C7H6N4O4 (P-1): calculated and measured properties

Volume. Calculations give 9.36 Å³/atom with r2SCAN+rVV10. Experiment gives 10.07 Å³/atom (100 K, diffraction) and 10.30 Å³/atom (295 K, diffraction).